Calculated properties

HgCdO2 in C2/m was studied in r²SCAN, where its heat of formation equals -0.83 eV per atom. Within HSE06, LiMn₃Br₈ (lithium manganese bromide) in R3̄m is found to have a theoretical band gap Eg of 0.00 eV. Pd₂₁Ge₈ (palladium germanide) in I4₁/a was studied in r2SCAN+rVV10, where its magnetization M equals 0.00 μ_B/atom. Within HSE06, CeTeO₅ in C2/c is found to have a volume of 13.9 Å³/atom. Within r2SCAN+rVV10, Ba3Ag2S4 in C2/m is found to have a theoretical band gap Eg of 2.10 eV. Within r²SCAN, Y₄Pd₃Ga₁₆ intermetallic in P4/mmm is found to have a volume of 18.2 Å³/atom. Within r²SCAN, Cu₃AsSe₂S₂ in Pmn2₁ is found to have a bulk modulus of 74 GPa. Tm4NiTl in F-43m was studied in r²SCAN, where its D_calc equals 10.56 g/cm^3, its signed distance to the hull of all other phases (positive above) equals 5 meV/atom and its density of states at the Fermi energy equals 0.90 per eV per atom. Ni₄Zn₃Ge (nickel zinc germanide) in I4/mmm was studied in r²SCAN, where its modulus of rigidity equals 44 GPa and its modulus of elasticity in tension equals 121 GPa. CrTaO5 in P4/n was studied in r2SCAN+U+rVV10, where its magnetization M equals 0.14 μ_B/atom. ordered Cd₀.₅Zn₀.₅GeAs₂ in I4̄ was studied in HSE06+D3, where its heat of formation equals -0.13 eV per atom. Within an optimally tuned hybrid (PBE-based, with a spin-orbit correction), Ag2BeSnSe4 in I-4 is found to have a theoretical direct–fundamental bandgap difference (optimally tuned hybrid functional) of 0.00 eV. Within TASK, PtIn₆Ga₂O₈ (platinum indium gallium oxide) in Fm3̄m is found to have a TASK-calculated energy separation between the lowest direct gap and the fundamental gap of 0.03 eV. Within r²SCAN, InSbO₄ (indium antimonate) in P2₁/c is found to have a D_calc of 6.81 g/cm^3, a signed distance to the hull of all other phases (positive above) of -102 meV/atom and a cohesion energy of 4.44 eV per atom. In experiments on InSbO4 (monoclinic), the density is 6.89 g/cm³. Within r²SCAN, CsGaS3 in P21/c is found to have an ε∞ of 3.70, a frequency of the lowest-lying optic mode at the zone centre of 23 cm-1, a maximum phonon frequency ω_max at Γ (with NAC) of 491 cm-1 and a mean polar phonon frequency of 43 cm-1. The (112̄0) face of Ba₂BiNbO₆ (barium bismuth niobium oxide) in R3̄ was studied in r2SCAN+rVV10 (remark: may be polar), where its γ_surf equals 1.29 J/m². AgCuZnSiTe₄ in I4̄ was studied in r2SCAN+rVV10, where its κ_lat along the a axis at 300 K from the phonon Boltzmann equation in r2SCAN equals 2.98 W/m-K, its BTE-calculated b-direction phonon thermal conductivity κph at 300 K in r2SCAN equals 2.98 W/m-K, its lattice thermal conductivity along [001] at 300 K obtained by solving the BTE with r2SCAN force constants equals 2.34 W/m-K, its mean free path above which phonons carry half of the heat at 300 K (Boltzmann transport, r²SCAN) equals 69.2 nm, its Tr(κL)/3 of the isotopically pure material at 300 K (BTE, r2SCAN functional) equals 2.81 W/m-K and its Γ_4ph/Γ_total of heat-carrying phonons at 300 K (r2SCAN, BTE) equals 17.2 %. orthorhombic Sr₂ScGaO₅ was studied in ensemble Monte Carlo (on r2SCAN's valleys corrected by HSE06), where its peak drift velocity vp of electrons equals 1.78 10⁷ cm/s, its applied field needed to bring electrons to 90% of their highest drift velocity equals 480 kV/cm, its electron drift mobility in the field direction from Monte Carlo simulation equals 120 cm2/V·s, its average energy per electron in an electric field of 300 kV/cm equals 0.082 eV, its transient electron drift velocity averaged over the initial 50 nm at 300 kV/cm equals 1.322 10⁷ cm/s and its electron drift velocity under an applied field of 300 kV/cm equals 1.36 10⁷ cm/s. Within Boltzmann equation in r2SCAN+rVV10, with Mg's mass set to 112.4, ordered Mg₀.₇₅Cd₀.₂₅Se in P4̄3m (temperature: 300, grain: 20, mass of: Mg, mass: 112.4) is found to have a directionally averaged κL at 300 K from the r2SCAN phonon BTE with one element's mass altered of 10.28 W/m-K, a largest principal value of the r2SCAN BTE lattice thermal conductivity tensor at 300 K with the mass of one element artificially altered of 10.28 W/m-K, a lattice thermal conductivity along the least conductive direction at 300 K (BTE, r2SCAN, one element's atomic mass modified) of 10.28 W/m-K, a lattice thermal conductivity anisotropy κ_max/κ_min at 300 K with one element's mass changed (BTE, r2SCAN) of 1.00, a κ_lat (avg., isotopically pure, 300 K, r2SCAN-BTE, mass of one element modified) of 10.68 W/m-K and an average phonon linewidth-to-frequency ratio at 300 K from the r2SCAN Boltzmann transport equation with the mass of one element modified of 1.64 %. Within phonons alone in r2SCAN, at 300 K, ScIn2 in Cmmm is found to have a mean free path of conduction electrons at 300 K with the r2SCAN meta-GGA of 10.2 nm. Within r2SCAN with the coupling to phonons, SrCoGa₄ intermetallic in Pmma is found to have a γ (r2SCAN, with SOC correction if any) of 7.30 mJ/(mol K²). Within r2SCANh, CuZn₂AlS₄ (copper zinc aluminum sulfide) in I4̄2m is found to have a volume of 19.0 Å³/atom. Ba₂YInSe₅ (barium yttrium indium selenide) in Cmc2₁ was studied in HSE06, where its volume equals 30.4 Å³/atom. When it is measured, the volume is 29.37 Å³/atom (153 K, diffraction). Ti₂Si (titanium silicide) in I4/mcm was studied in phonons alone in r2SCAN, at 300 K, where its electron mean free path λ at 300 K (r2SCAN, with any SOC correction) equals 8.9 nm and its intrinsic (phonon-limited) resistivity ρe-ph at T = 300 K (r²SCAN plus SOC correction, if any) equals 25.66 μΩ cm.